Calculated properties

Q: What does GGA-PBEsol give for BaSr<sub>5</sub>ZrO<sub>8</sub> (Immm)?
A: The theoretical smallest direct gap is 3.268 eV.

Task: estimate the r2SCAN+D3(BJ) result for Cs<sub>6</sub>OSe<sub>2</sub> (P-3m1) (at 1 GPa).
Answer: theoretical smallest direct gap 2.524 eV

Task: estimate the HSE06+D3 result for C<sub>10</sub>H<sub>10</sub>Br<sub>4</sub>N<sub>2</sub>Pt (C2/m) (+3% shear strain between [001] and [010]).
Answer: theoretical smallest direct gap 1.782 eV, energy relative to the unstrained cell -0.056 meV/atom and shear stress 0.010 GPa

Task: estimate the DD-RSH-CAM result for ordered Sc<sub>2</sub>S<sub>0.5</sub>Se<sub>0.5</sub>Te<sub>2</sub> (Cm).
Answer: theoretical smallest direct gap 1.357 eV

Task: estimate the HSE result for MgZn<sub>6</sub>Te<sub>7</sub> (R3m) (+0.75% biaxial strain in the (11-20) plane).
Answer: theoretical smallest direct gap 2.183 eV

Q: What does GGA-PBEsol give for Cd2ZnSSe2 (Cmc21) (-2.4% uniaxial strain along [100])?
A: The theoretical smallest direct gap is 0.817 eV.

Task: estimate the HSE06+D3 result for C11H7N (P21) (at 6 GPa).
Answer: theoretical smallest direct gap 3.158 eV

Task: estimate the HSE result for ordered In<sub>0.8</sub>Al<sub>0.1</sub>Ga<sub>0.1</sub>P<sub>0.6</sub>Sb<sub>0.4</sub> (C2) (+3% shear strain between [100] and [010]).
Answer: theoretical smallest direct gap 0.580 eV, energy relative to the unstrained cell 3.099 meV/atom and shear stress 1.182 GPa

Task: estimate the PBE0 result for BaFBr (P4/nmm) (on the lattice of BaFCl).
Answer: theoretical smallest direct gap 6.581 eV
Experiment gives unstrained BaFBr (P4/nmm) a band gap of 8.3 eV (excitation spectrum threshold).

Q: What does LDA give for Sr<sub>2</sub>MgSe<sub>3</sub> (P-3m1) (on the lattice of Sr2MgS3)?
A: The theoretical smallest direct gap is 2.556 eV.

Q: What does PBEsol0 give for La2ScAlO6 (C2/m)?
A: The theoretical smallest direct gap is 6.245 eV.

Task: estimate the HSEsol result for Nb<sub>9</sub>AsO<sub>25</sub> (P4/n) (-3% uniaxial strain along [110]).
Answer: theoretical smallest direct gap 3.818 eV

Task: estimate the HSE06+D3(BJ) result for C<sub>7</sub>H<sub>5</sub>Br<sub>2</sub>NO<sub>2</sub> (P-1) (-1% uniaxial strain along [001]).
Answer: theoretical smallest direct gap 3.757 eV and hole mass (harmonic mean over directions) 2.518 m_e

Q: What does PBE0@PBE give for kyanite (Al2SiO5) (P-1) (-2.4% uniaxial strain along [100])?
A: The theoretical smallest direct gap is 8.734 eV.
In experiments on unstrained Al2SiO5 (kyanite, P-1), the band gap is 9.4 eV (300 K, normal-incidence specular reflectance).

Task: estimate the HSE result for K<sub>2</sub>HfBr<sub>5</sub>I (I4mm).
Answer: theoretical smallest direct gap 3.687 eV and median energy of the optical transitions 8.678 eV

Q: What does LAK give for Mg<sub>6</sub>TiO<sub>8</sub> (Fm-3m) (-1% uniaxial strain along [001])?
A: The theoretical smallest direct gap is 4.454 eV.

Task: estimate the evGW0@r2SCAN result for La2Si2O7 (C2/m) (at 10 GPa).
Answer: theoretical smallest direct gap 7.436 eV and median energy of the optical transitions 13.60 eV

Task: estimate the GW (G₀W₀@r2SCAN) result for Rb2PdH6 (Fm-3m) (+0.5% biaxial strain in the (001) plane).
Answer: theoretical smallest direct gap 6.185 eV

Q: What does rVV10 give for C<sub>10</sub>H<sub>6</sub>F<sub>2</sub>N<sub>4</sub> (P-1)?
A: The theoretical smallest direct gap is 1.521 eV.

Task: estimate the revM11 result for Au<sub>2</sub>Bi<sub>2</sub>O<sub>2</sub>SSe (P4mm) (on the lattice of Ag2Bi2O2SSe).
Answer: theoretical smallest direct gap 5.499 eV

Task: estimate the DD-RSH-CAM result for ordered Ga<sub>0.75</sub>Al<sub>0.25</sub>Se<sub>0.625</sub>S<sub>0.375</sub> (P3m1).
Answer: theoretical smallest direct gap 2.705 eV

Q: What does AK13 give for SnGeO<sub>3</sub> (P2<sub>1</sub>/c)?
A: The theoretical smallest direct gap is 3.341 eV.

Task: estimate the HSE result for TiGeO4 (I41/amd) (on the lattice of ZrGeO4).
Answer: theoretical smallest direct gap 3.997 eV and hole mass (harmonic mean over directions) 2.489 m_e

Q: What does HSE give for MgNa<sub>2</sub>SnS<sub>4</sub> (I-4) (on the lattice of MgNa2SnSe4) (remark: doubtful: it relaxed to a cell whose proportions differ from the given one's by over 8%)?
A: The theoretical smallest direct gap is 3.238 eV, the hole mass (harmonic mean over directions) is 0.922 m_e, the shear modulus (Hill average) is 11.78 GPa, the Young's modulus (Hill average) is 28.50 GPa, the elastic constant C11 is 35.26 GPa and the elastic constant C12 is 4.50 GPa.